Simulation summary

Calculations on Al3GaP2As2 in Pm, #6 (uniaxially strained by +0.8% along [001]) with DFT-PBEsol yield a lattice parameter a of 6.822 Å, a b of 3.928 Å, a unit-cell parameter c of 6.875 Å, a ρ_calc of 3.472 g/cm^3, a nearest-neighbor distance averaged over all atoms of 2.394 Å and a minimum first-shell coordination distance d_min of P of 2.375 Å. Calculations on zinc-blende Si0.5Ge0.5 in F-43m, #216 (+1.5% biaxial strain parallel to (001)) with DFT (r2SCAN) (remark: without LO-TO splitting) yield a highest Γ-point phonon frequency of 408 cm⁻¹. In experiments on Si0.5Ge0.5 (diamond-type random alloy, Fd-3m), the highest zone-centre phonon is 490 cm⁻¹ (film, 300 K, Raman scattering). With GW (G₀W₀@PBE), we obtain for ordered W0.5Mo0.5Se2 in P-6m2, #187 (remark: doubtful) a calculated bandgap energy of 0.94 eV. Experiment gives W0.5Mo0.5Se2 (monolayer, P63/mmc) an optical gap of 1.57 eV (monolayer, 300 K, photoluminescence). Calculations on delta-tungsten mononitride in P-6m2, #187 with PET-OMat-S (machine-learned potential) yield an average volume per atom of 10.4 Å3/atom. As measured, it has a volume of 10.23 Å³/atom (diffraction). With SevenNet-l3i5 (machine-learned potential), we obtain for ScGa2AlO6 in R3 an elastic constant C44 of 78.30 GPa, a Poisson's ratio (Hill) of 0.307, a longitudinal acoustic velocity (polycrystalline average) of 7.790 km s⁻¹, a v_t (polycrystal) of 4.109 km s⁻¹ and an elastic Debye temperature θ_D of 632.1 K. Calculations on Mn2CaSr2O7 in Cmcm, #63 with PBE+U yield a largest single-site spin moment (m_max) of 3.000 μ_B. With PET-MAD-S 1.6 (machine-learned potential), we obtain for ordered Ta0.875Nb0.125 in Im-3m, #229 a lowest zone-centre optic mode frequency (negative when imaginary) of 82.34 cm⁻¹. Calculations on w-boron nitride in P63mc, #186 with DFT (r2SCAN) yield a calculated E_g (direct) of 9.042 eV. Experimentally, BN (hexagonal (layered), P63/mmc) has a smallest direct gap of 6.42 eV (film, 300 K, photocurrent excitation spectroscopy). With DFT-PBEsol, we obtain for ordered Zr0.5Ti0.5O2 in I-4m2, #119 a lowest zone-centre optic mode frequency (negative when imaginary) of -141.8 cm⁻¹. Calculations on Ga3Y2N5 in I4/mmm, #139 with DFT (r2SCAN) yield a lowest zone-centre optic mode frequency (negative when imaginary) of -304.6 cm⁻¹. Calculations on ScGaN2 in P3m1 with DFT (r2SCAN) yield a calculated bandgap energy of 2.68 eV. Calculations on ScCu2GaO4 in P-3m1 with DFT (r2SCAN) yield a G_VRH of 54.12 GPa, a VRH-averaged elastic modulus E of 145.8 GPa, an elastic constant C11 of 227.2 GPa, an elastic constant C12 of 84.92 GPa and an elastic constant C13 of 107.4 GPa.